{"formula": "CrNbN2", "sg": "P-6m2", "case": "spins alternating (10-11) planes", "xc": "DFT (PBEsol)", "remark": "doubtful", "magnetic moment per atom [μB per atom]": 0.00}
{"formula": "MoVSn2S8", "sg": "C2/m, no. 12", "xc": "DFT (PBEsol)", "ρ_calc [g/cm^3]": 4.136, "average nearest-neighbor distance [Å]": 2.395, "a [Å]": 12.23, "b-axis length [Å]": 7.601, "c [Å]": 6.468, "lattice parameter β (conventional cell) [degrees]": 121.1}
{"formula": "AlBNAs", "sg": "Cm, no. 8", "xc": "rev-vdW-DF2", "volume [Å^3/atom]": 13.9}
{"formula": "GaAs", "xc": "DFT (PBEsol)", "calculated smallest direct gap [eV]": 0.398, "experiment": "band gap = 1.43 eV (sphalerite, at Γ)"}
{"formula": "Tl6SiGeF14", "sg": "Cmmm, no. 65", "xc": "DFT (r2SCAN)", "a [Å]": 11.16, "b-axis length [Å]": 11.17, "c [Å]": 5.907, "ρ_calc [g/cm^3]": 7.185, "average nearest-neighbor distance [Å]": 2.144, "min. Si–1NN distance [Å]": 1.700}
{"formula": "Eu3Pd4In4", "sg": "I-43m, no. 217", "xc": "DFT (PBEsol)", "magnetic moment per atom [μB per atom]": 1.91}
{"formula": "SnSiC2", "sg": "P-4m2", "xc": "DFT-LDA", "volume [Å^3/atom]": 12.6}
{"formula": "PdSi", "sg": "P213", "xc": "DFT (r2SCAN)", "volume [Å^3/atom]": 14.2, "experiment": "PdSi (Pnma): volume = 14.65 Å³/atom (diffraction)"}
{"formula": "CrN", "sg": "I4/mmm, no. 139", "case": "at 5 GPa", "xc": "DFT (PBEsol)", "remark": "doubtful", "mean density of states in a window of roughly ±0.4 eV centred on EF [states/eV per atom]": 0.648}
{"formula": "Ga6PAs5", "sg": "Cm, no. 8", "case": "-2.25% (001) biaxial strain", "xc": "HSE06@PBE", "calculated Eg [eV]": 1.31}
{"formula": "GaAlAsSb", "sg": "R3m, no. 160", "xc": "DFT (PBEsol)", "volume [Å^3/atom]": 25.7}
{"formula": "LiCuCl2", "sg": "R-3m, no. 166", "case": "at 3 GPa", "xc": "r2SCAN+D3(BJ)", "volume [Å^3/atom]": 15.4}